Simulation summary

Task: estimate the B3PW91 result for LiSr2AgO4 in P4/mmm.
Answer: theoretical band gap 2.48 eV

Q: What does GGA-PBEsol give for L12 FePd3?
A: The theoretical band gap is 0.00 eV.
When it is measured, the band gap is 0 eV (a metal, no gap).

Task: estimate the r2SCAN50 result for ScGa5N6 in P-4m2.
Answer: theoretical band gap 5.81 eV

Task: estimate the GGA-PBEsol result for Ga2Al2BiSb3 in C2.
Answer: theoretical band gap 0.28 eV

Q: What does HSE give for La3YAg4Te8 in P1?
A: The theoretical band gap is 1.52 eV.

Task: estimate the HISS result for MnCo4Ga3 in R-3m.
Answer: theoretical band gap 0.00 eV

Q: What does M08-SO give for Ba3SrNb2O9 in P-3m1 (+2.4% biaxial strain in the (0001) plane)?
A: The theoretical band gap is 7.16 eV.

Q: What does HSE give for Sr2AuO2Br in R-3m (using the Sr2AgO2Br cell parameters)?
A: The theoretical band gap is 4.02 eV.

Task: estimate the HSE result for Hf3CN2 in Immm (using the Ti3CN2 cell parameters).
Answer: theoretical band gap 0.00 eV

Task: estimate the HSE result for In5AlN5As in P3m1.
Answer: theoretical band gap 0.00 eV

Q: What does LC-ωPBE give for tetragonal SrHfO3 in I4/mcm (-0.75% (110) biaxial strain)?
A: The theoretical band gap is 11.25 eV.
As measured, unstrained SrHfO3 (cubic perovskite, Pm-3m) has a band gap of 6.1 eV.

Task: estimate the evGW0@r2SCAN result for SrHN in Pnma.
Answer: theoretical band gap 3.73 eV

Task: estimate the optB88-vdW result for double perovskite Ba2ScSbO6 (+2.25% (001) biaxial strain).
Answer: theoretical band gap 2.42 eV
Measurements on unstrained Ba2ScSbO6 (Fm-3m) find a band gap of 4.2 eV (powder, diffuse reflectance).

Task: estimate the GGA-PBEsol result for VMnIrNi in Pmmm (uniaxial strain ∥ [100]: -1%) (remark: doubtful).
Answer: theoretical band gap 0.00 eV

Task: estimate the HSE result for Sn3C in P-3m1.
Answer: theoretical band gap 0.00 eV

Task: estimate the GGA-PBEsol result for Cd3ZnSe4 in R3m (under 2 GPa pressure).
Answer: theoretical band gap 0.59 eV